Simulation summary

Calculations on Al₂As₂Ga₃N₃ (C2, No. 5) (ε_biax = -1.5% in the (001) plane) with HSE yield a volume of 14.4 Å³/atom. Calculations on Tl2BaPb2Te4 (C2/m) with GGA-PBEsol yield a volume of 35.7 Å³/atom. Calculations on Al₄C₅Zr₂ (R3̄m, No. 166) (+0.5% [11̄00] uniaxial strain) with r²SCAN yield a volume of 12.0 Å³/atom. Measurements on unstrained Al4C5Zr2 (R3m) find a volume of 11.86 Å³/atom (diffraction). With PET-MAD-S 1.6 (machine-learned potential), we obtain for Cu₄Pd (P4₂/m, No. 84) (ε_biax = -2.4% in the (001) plane) a volume of 12.0 Å³/atom. As measured, unstrained Cu4Pd (P42/m) has a volume of 12.44 Å³/atom (diffraction).